MgZn3O4 (P21/m), neutral Zn vacancy (site 1 of 3), 32-atom cell
functional: HSE06
theoretical largest energy gap near the Fermi level: 2.892 eV
theoretical gap between the highest occupied and lowest unoccupied levels: 0.000 eV
net spin magnetization integrated over the cell: 2 Bohr magnetons
maximum spin magnetic moment on a single atom: 0.307 Bohr magnetons
expt.: Mg0.25Zn0.75O (alloy, wurtzite, P63mc): band gap = 3.8 eV (film, 300 K, optical absorption)

Gd2Nb2PO7 (P1), middle pair
functional: HISS
theoretical largest energy gap near the Fermi level: 2.214 eV
theoretical gap between the highest occupied and lowest unoccupied levels: 2.214 eV
net spin magnetization integrated over the cell: 28 Bohr magnetons
maximum spin magnetic moment on a single atom: 6.947 Bohr magnetons